First-principles data

| Compound | Symmetry | Functional | Remark | Mean atomic volume [Å³ per atom] | experimental value |
|---|---|---|---|---|---|
| PbCa2SrO | P4/mmm | MACE-MPA-0 (machine-learned potential) | - | 25.1 | - |
| BiNb6Sb | Pm-3 | DFT-PBEsol | - | 18.3 | - |
| α-quartz GeO2 | P3221 | DFT-PBEsol | - | 13.6 | volume 13.53 Å³/atom (diffraction) |
| TiTaGe2Si2 | C2 | DFT-r2SCAN | - | 15.1 | - |
| Ba2SrPbO | P4/mmm | PBE+D3(BJ) | - | 31.9 | - |
| WMoO6 | Amm2 | PBE+U | - | 14.5 | - |
| Al2InAs3 | I-4m2 | GFN1-xTB (tight binding) | doubtful: it relaxed to a cell whose proportions differ from the given one's by over 8% | 23.0 | - |
| Pt3Ba2O8 | R-3m | DFT (LDA) | - | 15.2 | - |
| AgLi | I41/amd | DFT-PBE | - | 16.9 | AgLi (Pm-3m): volume 15.90 Å³/atom (diffraction) |
| NaSbTeSe | P2/m | MACE-MPA-0+D3(BJ) (machine-learned potential) | - | 27.8 | - |
| MoWTe4 | C2/m | rev-vdW-DF2 | - | 25.4 | - |
| ferroelectric orthorhombic ZrO2 | - | DFT-PBEsol | - | 11.2 | volume 11.28 Å³/atom (diffraction) |